KTiHf₂O₆ [Fm3̄m] by PBE => crystallographic density Dx 6.462 g/cc, mean nearest-neighbour distance 2.225 Å, length of lattice vector a 8.218 Å, ⟨d⟩ from the Ti site to its 12 NNs 2.905 Å
tin(IV) chloride [P2/c] by PBE+D3(BJ) => crystallographic density Dx 3.179 g/cc, mean nearest-neighbour distance 2.414 Å, length of lattice vector a 6.349 Å, lattice parameter b 7.263 Å, unit-cell edge length c 6.219 Å, β (conventional cell) 108.4 deg
Ti₂CSn MAX phase by PBE => crystallographic density Dx 6.240 g/cc, mean nearest-neighbour distance 2.351 Å, length of lattice vector a 3.177 Å, unit-cell edge length c 13.79 Å, ⟨d⟩ from the Ti site to its 3 NNs 2.144 Å; vs experimental value: density = 6.36 g/cm³, a = 3.163, c = 13.675 Å
VSi₄C₅ [P3m1] by PBEsol => crystallographic density Dx 3.516 g/cc, mean nearest-neighbour distance 1.889 Å, length of lattice vector a 3.083 Å, unit-cell edge length c 12.82 Å, ⟨d⟩ from the V site to its 4 NNs 1.950 Å
Sr2Zr2Se3Te3 [Amm2] by rev-vdW-DF2 => crystallographic density Dx 5.322 g/cc, mean nearest-neighbour distance 2.878 Å, length of lattice vector a 6.438 Å, lattice parameter b 7.125 Å, unit-cell edge length c 13.29 Å, ⟨d⟩ from the Sr site to its 2 NNs 3.371 Å
alpha-cobalt [P6₃/mmc] by PBEsol => crystallographic density Dx 9.477 g/cc, mean nearest-neighbour distance 2.436 Å, length of lattice vector a 2.453 Å, unit-cell edge length c 3.963 Å, ⟨d⟩ from the Co site to its 12 NNs 2.444 Å; vs experimental value: density = 8860 kg/m³, or 8.86 g/cm³ (at STP), a = 2.507, c = 4.07 Å (hcp, 298 K, average of several determinations)
ReSTe [R3m] by PBE+D3(BJ) => crystallographic density Dx 9.853 g/cc, mean nearest-neighbour distance 2.506 Å, length of lattice vector a 3.208 Å, unit-cell edge length c 19.63 Å, ⟨d⟩ from the Re site to its 3 NNs 2.351 Å
Ni [Im-3m] by PBEsol => crystallographic density Dx 9.311 g/cc, mean nearest-neighbour distance 2.387 Å, length of lattice vector a 2.756 Å, ⟨d⟩ from the Ni site to its 8 NNs 2.387 Å; vs experimental value: Ni (Fm-3m): density = 8.9 g/cm³ (fibre); Ni (Im-3m): a = 2.82 Å (film, 3.5 nm, grazing-angle XRD)
SnH [P4₂/mmc] by PBE => crystallographic density Dx 5.833 g/cc, mean nearest-neighbour distance 2.265 Å, length of lattice vector a 3.331 Å, unit-cell edge length c 6.142 Å, ⟨d⟩ from the Sn site to its 4 NNs 2.265 Å
Mg₄TeSeS₂ [Cm] by r2SCAN => crystallographic density Dx 2.943 g/cc, mean nearest-neighbour distance 2.512 Å, length of lattice vector a 15.34 Å, lattice parameter b 4.216 Å, unit-cell edge length c 7.258 Å, β (conventional cell) 117.8 deg
HfN [P63/mmc] by PBEsol => crystallographic density Dx 13.95 g/cc, length of lattice vector a 3.131 Å, ⟨d⟩ from the Hf site to its 6 NNs 2.256 Å; vs experimental value: HfN (Fm-3m): density = 14 g/cm³ (theoretical density)
Cu₂GaAlO₄ [P2/m] by PBE => crystallographic density Dx 5.507 g/cc, mean nearest-neighbour distance 1.900 Å, length of lattice vector a 5.124 Å, lattice parameter b 2.949 Å, unit-cell edge length c 5.990 Å, β (conventional cell) 106.5 deg